evGW0@PBEsol gives half-Heusler NbIrSn a computed smallest valence-to-conduction band gap at the same k-point of 1.743 eV. PET-MAD-S 1.6+D3(BJ) (machine-learned potential) predicts that ordered Cd₀.₈Zn₀.₂Te (space group R3m) (remark: without LO-TO splitting) has an ω_max(Γ) of 190 cm⁻¹. AM05 gives the Ti-Os-Co-Ga compound TiOsCoGa (space group F4̄3m) a minimum optical phonon frequency ω_min at the Γ point (imaginary modes negative) of 214.1 cm⁻¹. PBEsol+D3(BJ) gives BaZnO₂ (barium zinc oxide) (space group Cmcm) (-1% biaxial strain in the (010) plane) a cell volume per atom of 15 Å³ per atom. In experiments on unstrained BaZnO2 (P3121), the volume is 16.84 Å³/atom (diffraction). DFT-PBEsol predicts that FrRbKH3 (space group C2/m) (remark: doubtful) has an effective mass of electrons of 0.42 m0. DFT-HSE06 predicts that calcium-intercalated graphite (CaC₆) has a computed VBM–CBM gap of 0.0 eV. Experimentally, CaC6 (R-3m) has a band gap of 0 eV (a metal, no gap). DFT-PBEsol gives ordered W₀.₇₅Mo₀.₂₅N (space group Pm) an incompressibility of 311 GPa. DFT-PBEsol gives Sr₂MgBN₃ (space group P4/mmm) a formation energy per atom of -0.9 eV atom⁻¹. PET-OMAD-S (machine-learned potential) predicts that BaSb₂O₆ (space group P4/mmm) (-2% biaxial strain in the (001) plane) (remark: without LO-TO splitting) has an ω_max(Γ) of 875 cm⁻¹. PET-MAD-S 1.6 (machine-learned potential) gives RbLi₂InBr₄Cl₂ (space group P1̄) a cell volume per atom of 31 Å³ per atom. TM gives the Mg-Zr-Ir-Al compound MgZrIrAl (space group F4̄3m) an effective mass of electrons of 1.27 m0. RS-DDH gives AcKSe₂ (actinium potassium selenide) (space group R3̄m) (-2% biaxial strain in the (0001) plane) a computed VBM–CBM gap of 3.7 eV. SevenNet-0 (machine-learned potential) gives the Zr-Pt compound Zr₃Pt (space group Pm3̄n) (remark: without LO-TO splitting) an ω_max(Γ) of 168 cm⁻¹. rev-vdW-DF2 gives SrCu2GeSi (space group I4mm) (on the lattice of SrAg2GeSi) an electronic density of states near the Fermi level (within about 0.2 eV) of 0.371 states/eV per atom. DFT-PBEsol predicts that YCoC₂ (yttrium cobalt carbide) (space group Amm2) has a formation energy per atom of -0.4 eV atom⁻¹. DFT-r2SCAN gives Cu₂HgGeTeS₂Se (space group Cm) an average nearest-neighbor distance around S (CN = 4) of 2.392 Å and an average nearest-neighbor distance around Te (CN = 4) of 2.614 Å. DFT-r2SCAN gives Al₂S₃ (aluminum sulfide) (space group Pbcn) a cell volume per atom of 17 Å³ per atom. r2SCAN+D4 gives SiO₂ (space group P2₁/c) a computed smallest valence-to-conduction band gap at the same k-point of 6.315 eV. Experimentally, SiO2 (P42/mnm) has an optical gap of 8.75 eV (single crystal, 290 K, optical absorption threshold). BLYP gives Sr₂ZnO₃ (strontium zinc oxide) (space group Pnma) (+1% biaxial strain in the (100) plane) a computed VBM–CBM gap of 2.8 eV. DFT-r2SCAN predicts that MgZn₂In₂Se₆ (magnesium zinc indium selenide) (space group P1) (+2% biaxial strain in the (100) plane, other dimensions held) has a minimum optical phonon frequency ω_min at the Γ point (imaginary modes negative) of 47.84 cm⁻¹. DFT-HSE06 predicts that α′-Ag3In (space group Pm-3m) has a formation energy per atom of -0.1 eV atom⁻¹. DFT-PBEsol predicts that ordered Sn₀.₅Ge₀.₅Pb₂ (space group P3m1) has an electronic density of states near the Fermi level (within about 0.4 eV) of 0.272 states/eV per atom, a Voigt–Reuss–Hill shear modulus of 11.76 GPa, a VRH Young's modulus of 31.70 GPa, an elastic modulus C11 of 52.53 GPa, an elastic modulus C12 of 25.08 GPa and an elastic modulus C13 of 24.92 GPa. DFT-HSE06 gives BaSrBi₂O₂S₃ (space group Cm) a computed smallest valence-to-conduction band gap at the same k-point of 2.255 eV. DFT-HSE06 gives Hf₂Ge (hafnium germanide) (space group I4/mcm) (+4.5% uniaxial strain along [100]) a computed VBM–CBM gap of 0.0 eV. In experiments on unstrained Hf2Ge (I4/mcm), the band gap is 0 eV (metallic, no gap). mBEEF predicts that LaIrAsO (space group P4/nmm) has an electronic density of states near the Fermi level (within about 0.2 eV) of 0.295 states/eV per atom. HISS gives the Ti-Ru compound Ti₅Ru (space group Cmmm) (remark: without LO-TO splitting) an ω_max(Γ) of 281 cm⁻¹. DFT-PBEsol gives the Sr-Mg-Zn compound SrMgZn (space group P4/nmm) (remark: without LO-TO splitting) an ω_max(Γ) of 228 cm⁻¹. rev-vdW-DF2 predicts that 2H-SnS2 (space group P-3m1) (-0.8% uniaxial strain along [11-20]) has a strain energy of 0.568 meV atom⁻¹ and a uniaxial stress (+ tensile, − compressive) of -0.900 GPa. PET-OMat-S (machine-learned potential) predicts that TiCu2Al (space group Fm-3m) (+0.8% biaxial strain in the (001) plane) has a cell volume per atom of 14 Å³ per atom. Experiment gives unstrained TiCu2Al (Fm-3m) a volume of 13.66 Å³/atom (diffraction). GFN1-xTB (tight binding) gives Ga4Al2P5Sb (space group P3m1) (remark: without LO-TO splitting) an ω_max(Γ) of 447 cm⁻¹. PBEsol+DMFT gives ScRhCuAu (space group Pmmm) a long-time d-shell moment in the paramagnet (maximum over sites) of 0.009 μB, a maximum equal-time d-shell moment of 1.137 μB and an effective mass enhancement of 1.012. PET-OMat-S (machine-learned potential) gives ordered Hf₀.₅Ti₀.₅NiW (space group Imm2) a cell volume per atom of 16 Å³ per atom.